formula	space group	system	method	remark	result	observed
ordered YNi2GeSb0.5As0.5	Amm2	-	r²SCAN	-	atomic volume 16.8 Å^3/atom	-
V4Cr	R-3m	shear strain of +0.75% between the [11-20] and [0001] directions	PBEsol	without LO-TO splitting	ω_max(Γ) 280 1/cm	-
Li2AgBiBr6	R3	on the lattice of Li2AgBiCl6	PBEsol	-	lowest zone-center optical phonon frequency (negative if imaginary) 35.72 1/cm; relative permittivity εr (electronic contribution, averaged over directions) 5.650; polarization-averaged long-wavelength refractive index 2.377; optical birefringence (extraordinary minus ordinary) -0.083	-
ordered Sc0.2Al0.8N	I-4m2	uniaxial strain ∥ [100]: -2.25%, transverse dimensions constant	PET-MAD-S 1.6+D3(BJ) (machine-learned potential)	-	strain energy Es 6.881 meV per atom; uniaxial stress σ (positive in tension) -9.037 GPa	-
Ag2HgI4	P-42m	-	HSE06	-	calculated VBM–CBM gap 2.07 eV	Ag2HgI4 (I-4): band gap = 2.45 eV (nanostructure, diffuse reflectance)
Cu2HgSnSeSTe2	P1	-	PET-OMAD-S (machine-learned potential)	-	B0 56 GPa	-
hexagonal diamond Si	P63/mmc	+1% biaxial strain in the (11-20) plane	SCAN	-	strain energy Es 2.850 meV per atom; avg. in-plane stress (+ = tension) 2.276 GPa	-
ordered MgS0.2Se0.8	Immm	-	MACE-MPA-0 (machine-learned potential)	-	enthalpy of formation -1.27 eV per atom	-
CaCuMnGe2	I-4m2	-	PET-OMat-S (machine-learned potential)	-	second-order elastic constant C44 45.36 GPa; Hill-averaged Poisson ratio 0.257; longitudinal acoustic velocity (polycrystalline average) 4.729 km s⁻¹; transverse acoustic velocity vT in polycrystalline form 2.705 km s⁻¹; Debye temperature from elastic constants 340.6 K	-
SrPdSb	P-6m2	+1% uniaxial strain along [1-100]	rev-vdW-DF2	-	lowest zone-center optical phonon frequency (negative if imaginary) 77.68 1/cm	-
ordered Mg0.25Zn0.75O	Cmmm	-0.8% uniaxial strain parallel to [100]	PBEsol	without LO-TO splitting	ω_max(Γ) 522 1/cm	-
LiHfPtAl	F-43m	-	WC	-	calculated VBM–CBM gap 1.36 eV	-
theta-TaN	-	+1.5% (10-10) biaxial strain	r²SCAN	without LO-TO splitting	ω_max(Γ) 520 1/cm	-
Zn4SSeTe2	P3m1	-	LDA	-	CBM effective mass 0.08 m₀	-
Sr2Pt2Si5Ge	Amm2	-	r²SCAN	-	density of states within about 0.4 eV of the Fermi energy 0.288 states/eV per atom; highest Gamma-point phonon wavenumber of the calculated cell 397.9 1/cm; enthalpy of mixing ΔH_mix from the I4mm end members SrPtGe3 and SrPtSi3 0.423 meV per atom	-
ordered BaSn0.5Ge0.5	Amm2	+0.75% (001) biaxial strain	MACE-MPA-0 (machine-learned potential)	-	lowest zone-center optical phonon frequency (negative if imaginary) 58.67 1/cm	-
AgCuHgSiTe4	I-4	-	HSEsol	-	atomic volume 28.7 Å^3/atom	-
Sc3SeP2	Immm	-	mBEEF	-	enthalpy of formation -1.72 eV per atom	-
TiZr2N	Immm	-	PBEsol	-	density of states within about 0.4 eV of the Fermi energy 0.752 states/eV per atom; highest Gamma-point phonon wavenumber of the calculated cell 642.7 1/cm	-
BaSb2Al2O7	R32	+2.4% uniaxial strain along [11-20]	TPSSh	-	calculated VBM–CBM gap 4.18 eV	-
Au4Ag3	I4/mmm	-	SevenNet-l3i5 (machine-learned potential)	-	atomic volume 18.1 Å^3/atom	-
zinc-blende GaN	F-43m	+2.25% uniaxial strain along [111], other dimensions held	HSE06	-	calculated VBM–CBM gap 2.78 eV	unstrained GaN (zincblende, F-43m): band gap = 3.3 eV (direct)
InAlP2	Pmn21	-	r²SCAN	-	calculated smallest valence-to-conduction band gap at the same k-point 1.915 eV	In0.5Al0.5P (zincblende random alloy, F-43m): smallest direct gap = 2.6 eV (film, low-temperature optical absorption)
MgCdS2	R-3m	-	SevenNet-0 (machine-learned potential)	-	enthalpy of formation -0.78 eV per atom	-